When unstrained CdS (sphalerite, F-43m) is measured, the band gap is 2.42 eV (298 K). With GW (G₀W₀@PBE), we obtain for zinc-blende CdS (#216) (-1.2% equibiaxial strain in (001)) a calculated lowest direct band-gap energy E_dir of 1.910 eV. With HSE06, we obtain for alpha-LiAlO2 (#166) a calculated lowest direct band-gap energy E_dir of 8.446 eV. With r2SCAN, we obtain for LiPN2 (I-42d) (+2% uniaxial strain along [100], other dimensions held) a calculated lowest direct band-gap energy E_dir of 5.347 eV. Calculations on tetragonal BAsO4 (#82) (fixed BPO4 cell) with PBE0@PBE yield a calculated lowest direct band-gap energy E_dir of 7.426 eV. Measurements on GaAs (F-43m) at ambient pressure find a band gap of 1.42 eV (298 K, direct). Calculations on zinc-blende GaAs (#216) (pressurized to 3 GPa) with r2SCAN yield a calculated lowest direct band-gap energy E_dir of 1.243 eV. With r2SCAN0, we obtain for trigonal Sc2InN3 (#164) a calculated lowest direct band-gap energy E_dir of 4.397 eV. Calculations on tetragonal InAl2BN4 (#111) (-1% axial strain in the [001] direction) with PBEsol yield a calculated lowest direct band-gap energy E_dir of 1.946 eV. Calculations on 2H delafossite CuInO2 with revTPSS yield a calculated lowest direct band-gap energy E_dir of 0.801 eV. Experimentally, SnO2 (P42/mnm) has a band gap of 3.7 eV (rutile). With GLLB-SC, we obtain for rutile SnO2 (P42/mnm) a calculated lowest direct band-gap energy E_dir of 3.023 eV. Measurements on unstrained ZnS (zinc blende, F-43m) find a band gap of 3.68 eV (direct, bulk). With mBJ, we obtain for zinc-blende ZnS (#216) (+2% (001) biaxial strain, out-of-plane dimension fixed) a calculated lowest direct band-gap energy E_dir of 3.600 eV. Measurements on unstrained NaBr (NaCl structure, Fm-3m) find a band gap of 7.5 eV (approximate value). Calculations on rock-salt NaBr (Fm-3m) (+1% biaxial strain in the (111) plane) with HSE06@PBE yield a calculated lowest direct band-gap energy E_dir of 5.220 eV. Calculations on vacancy-ordered double perovskite Rb2PtCl6 (#225) (fixed Cs2PtCl6 cell) with SCAN yield a calculated lowest direct band-gap energy E_dir of 2.431 eV. Experimentally, unstrained Mg2Si (Fm-3m) has a smallest direct gap of 2.17 eV. Calculations on beta-Mg2Si (-2.25% (001) biaxial strain, out-of-plane dimension fixed) with B3LYP yield a calculated lowest direct band-gap energy E_dir of 3.202 eV. Experimentally, ZnO (zinc blende, F-43m) at ambient pressure has a band gap of 3.27 eV. Calculations on B3 ZnO (pressurized to 5 GPa) with HSE06@PBE yield a calculated lowest direct band-gap energy E_dir of 2.542 eV. Experimentally, unstrained SiO2 (P42/mnm) has an optical gap of 8.75 eV (single crystal, 290 K, optical absorption threshold). With PBE, we obtain for beta-cristobalite SiO2 (#122) (+2.25% equibiaxial strain in (001)) a calculated lowest direct band-gap energy E_dir of 5.807 eV. In the lab, Al0.5In0.5N (alloy, wurtzite, P63mc) shows an optical gap of 2.56 eV (film, sputtered on sapphire, degenerate n-type 10^20-10^21 cm-3, Burstein-Moss shifted). Calculations on InAlN2 (P3m1) with WC yield a calculated lowest direct band-gap energy E_dir of 0.924 eV. With GW (G₀W₀@PBE), we obtain for rock-salt CaTe (pressurized to 1 GPa) a calculated lowest direct band-gap energy E_dir of 3.907 eV. With GW (G₀W₀@PBE), we obtain for rhombohedral CaCdC2O6 (#148) a calculated lowest direct band-gap energy E_dir of 6.916 eV. Calculations on α-GeTe (-1% equibiaxial strain in (0001)) with B3LYP yield a calculated lowest direct band-gap energy E_dir of 1.627 eV. When MgZnO2 (alloy, P63mc) is measured, the band gap is 4.5 eV (film). Calculations on MgZnO2 (R-3m) (+1.5% biaxial strain in the (11-20) plane) with GLLB-SC yield a calculated lowest direct band-gap energy E_dir of 4.916 eV. As measured, CdIn2Se4 (I-4) has a smallest direct gap of 1.49 eV (β, absorption edge). With PBEsol, we obtain for defect chalcopyrite CdIn2Se4 (#82) a calculated lowest direct band-gap energy E_dir of 0.851 eV. Calculations on tetragonal SiS2 (#122) (fixed GeS2 cell) with HSE06@PBE yield a calculated lowest direct band-gap energy E_dir of 4.335 eV. Calculations on tetragonal AlB2N2P (#119) (+2.4% (001) biaxial strain, out-of-plane dimension fixed) with HSE06@PBE yield a calculated lowest direct band-gap energy E_dir of 2.239 eV. With HSE03, we obtain for cubic HfNiGe (#216) a calculated lowest direct band-gap energy E_dir of 1.504 eV.